yellow-phase cesium tin iodide [No. 62] was studied in B3LYP, where its calculated least direct gap equals 3.34 eV.
CsH2PO4 [P21/m] was studied in BEEF-vdW, where its lattice constant a equals 5.039 Å, its lattice constant b equals 6.520 Å, its lattice constant c equals 7.970 Å and its cell angle β equals 107.18 degrees. Experiment gives it a = 7.907, b = 6.388, c = 4.888 Å (monoclinic, paraelectric room-temperature phase, 300 K, powder X-ray diffraction, on the paper's own axes).
Within r2SCAN, yttrium dialuminide (YAl$_{2}$) [No. 227] is found to have a volume of 20.2 Å³ per atom.
Within PBEsol, hcp rhenium is found to have a longitudinal speed of sound of 5.51 km/s, a transverse speed of sound of 2.98 km/s and a Debye temperature of 405 K. In the lab, it shows a longitudinal speed of sound of 5.3 km/s, a transverse speed of sound of 2.89 km/s (polycrystal) and a Debye temperature of 415 K (calorimetric, low-temperature specific heat).